HfN4TaTi2 (I-4m2) was studied in PET-MAD-S 1.6 (machine-learned potential) (remark: without LO-TO splitting), where its top zone-centre optical mode equals 559 cm-1.

Within DFT-LDA, kotulskite (PdTe) (P6_3/mmc) is found to have a theoretical bandgap of 0.00 eV. In the lab, it shows a band gap of 0 eV (NiAs type, a metal, no gap).

zinc-blende InP (F-43m) (+1.5% biaxial strain in the (111) plane) was studied in DFT (PBEsol), where its unit-cell parameter a equals 5.915 angstrom, its calculated density equals 4.680 g/cm³, its nearest-neighbor distance averaged over all atoms equals 2.548 angstrom, its shortest In–neighbor distance in the first coordination shell equals 2.548 angstrom, its longest In bond length in the first coordination shell equals 2.566 angstrom and its relative change in the (111) interplanar spacing equals -0.892 %. When unstrained InP (F-43m) is measured, the density is 4.79 g/cm³ (theoretical density). When unstrained InP (zincblende, F-43m) is measured, a = 5.869 Å (table headed low temperature).

Within DFT (PBEsol), δ-CW (+2.4% axial strain along [0001] at fixed cross-section) is found to have a DOS within ~0.2 eV of E_F of 0.136 states/eV per atom, a direction-averaged Drude plasma frequency of 3.088 eV, a Drude ħω_p (ab-plane component) of 2.874 eV, a c-axis Drude plasma frequency of 3.477 eV, a ρ_0λ averaged over transport directions of 28.67 10⁻¹⁶ Ω m² and a ρ_0λ within the basal plane of 31.13 10⁻¹⁶ Ω m².

C2HfMoV (R3m) was studied in DFT (PBEsol), where its single-crystal elastic constant C33 equals 454.7 GPa, its single-crystal elastic constant C44 equals 119.3 GPa, its direction-averaged Drude plasma frequency equals 3.849 eV, its Drude ħω_p (ab-plane component) equals 3.915 eV, its c-axis Drude plasma frequency equals 3.712 eV and its ρ_0λ averaged over transport directions equals 16.89 10⁻¹⁶ Ω m².

GaN (-3% strain applied along the [0001] axis) was studied in Stillinger-Weber (force field), where its mean atomic volume equals 11.3 Å³ per atom. In experiments on unstrained GaN (P63mc), the volume is 11.52 Å³/atom (diffraction).

Within PET-OMAD-S (machine-learned potential), antiperovskite IK3O (at 2 gigapascals) is found to have a mean atomic volume of 26.8 Å³ per atom. Measurements on IK3O (Pm-3m) at ambient pressure find a volume of 29.49 Å³/atom (diffraction).

Within DFT (PBEsol), Al2AsP (R3m) (remark: without LO-TO splitting) is found to have a top zone-centre optical mode of 416 cm-1.

Within GW (G₀W₀@PBE), InBN2 (P-4m2) (-0.5% biaxial strain in the (110) plane) is found to have a theoretical smallest valence-to-conduction band gap at the same k-point of 1.621 eV.

zinc-blende TaN (F-43m) was studied in r2SCAN meta-GGA, where its heat of formation equals -0.81 eV/atom. As measured, TaN (phase not stated) has a formation enthalpy of -59 kcal/mol (298 K).

AlCoRhTi (P4mm) was studied in DFT (PBEsol), where its DOS within ~0.2 eV of E_F equals 0.628 states/eV per atom, its Fermi-surface average of v_F equals 2.685 10⁵ m/s, its modulus of rigidity (Hill average) equals 73.52 GPa, its polycrystalline Young's modulus (Hill) equals 196.7 GPa, its single-crystal elastic constant C11 equals 255.4 GPa and its single-crystal elastic constant C12 equals 190.9 GPa.

Within r2SCAN meta-GGA, Nb2WCN2 (P3m1) (remark: without LO-TO splitting) is found to have a top zone-centre optical mode of 710 cm-1.